Simulation summary

sylvite (KCl), P = 2 GPa by GW (G0W0 from PBE) -> computed band gap 8.3 eV; vs lab value: KCl (Fm-3m) at ambient pressure: band gap 8.7 eV
tetragonal SnS in No. 131 by r²SCAN -> volume 26 Å³ per atom; vs lab value: SnS (Pnma): volume 24.31 Å³/atom (diffraction)